PBE gives neutral Va_{Mo} in Mo₂Se₈VW (P-6m2, No. 187) (36-atom cell, from the pure elements) (remark: doubtful: it includes the strain energy of another functional's geometry) a formation enthalpy of 5.00 eV.
MACE-MPA-0 (machine-learned potential) gives AgAlCu (Imm2, No. 44) an elastic modulus C44 of 63.02 GPa and a Poisson's ratio (Hill) of 0.394.
PET-OMAD-S (machine-learned potential) gives Au₂In₃Sn (R3m, No. 160) (remark: without LO-TO splitting) a maximum zone-center phonon frequency (no LO-TO splitting) of 131 cm⁻¹.
MS2 predicts that ordered W₀.₅Mo₀.₅B₂ (R3m, No. 160) has an electronic DOS in a window of about ±0.4 eV centered on the Fermi energy of 0.280 states/eV per atom.
rev-vdW-DF2 predicts that an ultrathin sheet of 3R-molybdenum ditelluride (R3m, No. 160) (2 layers) (remark: doubtful) has an E_vac − E_CBM of 4.02 eV. In experiments on MoTe2 (P63/mmc), the electron affinity is 4.14 eV (film, 5.6 nm, UPS valence edge combined with the Tauc gap).
LDA predicts that an ultrathin sheet of 1T-tin(IV) selenide (5 layers) has a calculated E_g of 0.39 eV. Experiment gives bulk SnSe2 (P-3m1) a band gap of 1.0 eV.
vdW-DF2 gives neutral S_{Ga} in a sheet of GaS (gallium(II) sulfide) (36-atom cell) a M_tot per cell of 1 μ_B and a max. atomic spin moment m_s of 0.483 μ_B.
PBE gives ordered InSb₀.₂₅As₀.₇₅ (P-43m, No. 215) (remark: doubtful: it includes the strain energy of another functional's geometry) an excess enthalpy over a mechanical mixture of F-43m InAs and F-43m InSb of 16.71 meV atom⁻¹.
PBEsol gives the (010) surface of Zr2CSi (Pmc21) (5.0 Å film) an average nearest-neighbour interatomic distance of 2.314 Å, a slab thickness d between the centres of the outermost atoms of 3.886 Å and a smallest interatomic separation of 2.207 Å.
HSE03 gives BN (Fmm2) a calculated E_g of 4.42 eV. Measurements on BN (hexagonal, P63/mmc) find a band gap of 5.8 eV (direct).
PBEsol gives CSi₅ (C2/m, No. 12) an electronic DOS in a window of about ±0.4 eV centered on the Fermi energy of 0.145 states/eV per atom.
PET-MAD-S 1.6 (machine-learned potential) predicts that Ge₅Si (Imm2, No. 44) has a mean atomic volume of 22.4 Å³/atom.